Benchmark for BiHg4Se2Cl5 (P21/c)

Band gap
- calculated, DD-RSH-CAM: 3.60 eV
- calculated, HSE06: 3.06 eV
- calculated, r2SCAN+rVV10: 2.56 eV
- measured: 2.53 eV (powder, diffuse reflectance)